Simulation summary

[DFT-r2SCAN] SiO2 (silicon dioxide) [Ama2]: Debye temperature derived from elastic moduli = 496.6 K [lab value: SiO2 (amorphous): Debye temperature 498.5 K (298 K, from elastic constants, ultrasonic pulse)]
[DFT-HSE06] AlMgZr2 [Pmmm] (remark: doubtful: it includes the strain energy of another functional's geometry): E_form = -0.2 eV per atom
[HISS] In2CuAuO4 [P-6m2], at 4 GPa: lowest optical phonon frequency at Γ (imaginary shown as negative) = 35.01 cm⁻¹
[HSE03] AcKSeTe [R3m]: calculated band gap = 2.5 eV
[DFT-PBEsol] RhNa2 [Fm-3m]: maximum local spin moment = 0.671 μB
[mBEEF] NiScLiGe [F-43m]: CBM effective mass = 0.72 m₀
[PET-OMat-S (machine-learned potential)] Ru5NiPt2 [I4/mmm], on the lattice of Co2NiRu5: lowest optical phonon frequency at Γ (imaginary shown as negative) = 135.9 cm⁻¹
[DFT-HSE06] GaVO4 (gallium vanadate) [I4_1/a] (remark: doubtful: it relaxed to a cell whose proportions differ from the given one's by over 8%): volume = 13 Å^3/atom
[DFT-HSE06] SnScY [P4/nmm]: lowest optical phonon frequency at Γ (imaginary shown as negative) = 79.68 cm⁻¹
[r2SCAN+rVV10] CdMnSn [P4/nmm] (remark: not the ground state): density ρ = 7.484 g/cm3, mean nearest-neighbor separation = 2.832 Å, length of lattice vector a = 4.340 Å, c-axis lattice parameter = 6.739 Å, average nearest-neighbor distance at the 8-coordinate Cd site = 3.017 Å
[rVV10] Cl (chlorine) [R-3m] (remark: without LO-TO splitting): top zone-centre optical mode = 471 cm⁻¹ [lab value: Cl (Cmce): highest zone-centre phonon 539 cm⁻¹ (Raman spectroscopy)]
[DFT-PBEsol] LuLiS2 [P-3m1]: stiffness matrix element C13 = 10.42 GPa, stiffness matrix element C33 = 100.6 GPa, stiffness matrix element C44 = 20.02 GPa, Poisson's ratio ν_H in the Hill approximation = 0.233, speed of sound (longitudinal, polycrystalline) = 4.213 km/s, polycrystalline transverse sound velocity = 2.486 km/s
[DFT-PBEsol] Ba4PBiO [I4mm], +2.25% shear strain between [100] and [001]: lowest optical phonon frequency at Γ (imaginary shown as negative) = 25.65 cm⁻¹
[HSEsol] YTaO4 (yttrium tantalate) [Cmc2_1]: calculated band gap = 5.2 eV [lab value: YTaO4 (phase not stated): optical gap 5.0 eV (luminescence excitation spectrum)]
[DFT-PBEsol] Zn2AuLa [R3m]: bulk resistivity at room temperature = 68 μΩ cm
[N12] zinc silicate-III, +4.5% shear strain between [001] and [010]: calculated smallest direct gap = 3.301 eV [lab value: unstrained Zn2SiO4 (willemite, R-3): band gap 5.4 eV]
[DFT-r2SCAN] TiRhCu4 [F-43m]: density of states N(E) averaged over approximately E_F ± 0.2 eV = 0.723 states/eV per atom, orientationally averaged unscreened plasma frequency = 3.562 eV, direction-averaged resistivity scaling figure of merit (ρ_0λ) = 11.29 10⁻¹⁶ Ω m²
[DFT-PBEsol] Au3K3H4F2 [Cm] (remark: doubtful): CBM effective mass = 0.60 m₀
[DFT-PBEsol] GeMg4SeTe4 [I4/mmm], at 4 GPa (remark: without LO-TO splitting): top zone-centre optical mode = 234 cm⁻¹
[DFT-r2SCAN] ordered Ba0.5Sr0.25Ca0.25CO3 [Pm]: E_form = -2.5 eV per atom
[PET-MAD-S 1.6 (machine-learned potential)] ZrO2 (zirconium dioxide) [P4_2/nmc], -1% biaxial strain in the (100) plane: volume = 11 Å^3/atom [lab value: unstrained ZrO2 (P42/nmc): volume 11.13 Å³/atom (diffraction)]
[DFT-r2SCAN] ordered Mg0.75Zn0.25O [Cmmm], -2% biaxial strain in the (001) plane: volume = 9 Å^3/atom
[DFT-r2SCAN] PdNi3Si4 [Amm2], +2% biaxial strain in the (100) plane: volume = 12 Å^3/atom
[r2SCAN+D3(BJ)] BiSb3S4Te2 [Cm], -1% uniaxial strain along [010] (remark: without LO-TO splitting): top zone-centre optical mode = 264 cm⁻¹
[AM05] LiBaN [I4mm]: orientationally averaged effective hole mass (harmonic average) = 0.695 m₀
[PBEsol+SOC] MoKCs2Br6 [Fm-3m]: maximum local spin moment = 2.405 μB, highest atom-resolved orbital moment m_L in absolute value = 0.024 μB
[DFT-HSE06] GaAlSe3 [Cc]: CBM effective mass = 0.26 m₀
[MS-PBEl] PtCo [P4/nmm]: volume = 13 Å^3/atom [lab value: PtCo (P4/mmm): volume 13.34 Å³/atom (diffraction)]
[AM05] VTaZn3O8 [Cmc2_1]: orientationally averaged effective hole mass (harmonic average) = 1.833 m₀
[PET-OMat-S+D3(BJ) (machine-learned potential)] GaIn2N3 [P-3m1], -0.75% uniaxial strain along [0001]: isotropic average of the lattice thermal conductivity tensor at room temperature = 4.466 W/(m·K), phonon thermal conductivity κ_ph in the plane normal to c at room temperature = 4.255 W/(m·K), lattice thermal conductivity κ_L along c at room temperature = 4.890 W/(m·K), average lattice thermal conductivity of the isotopically pure crystal at room temperature = 4.472 W/(m·K)
[DFT-PBEsol] ordered Sn2.5Ge0.5C2 [I-4]: volume = 18 Å^3/atom
[DFT-PBEsol] AlN [R3m]: lowest optical phonon frequency at Γ (imaginary shown as negative) = 136.2 cm⁻¹, average electronic part of the relative permittivity = 4.634, isotropically averaged refractive index n(λ → ∞) = 2.153, optical birefringence (extraordinary minus ordinary) = 0.023 [lab value: AlN (P63mc): electronic permittivity 4.6, refractive index 2.19 (at 589 nm)]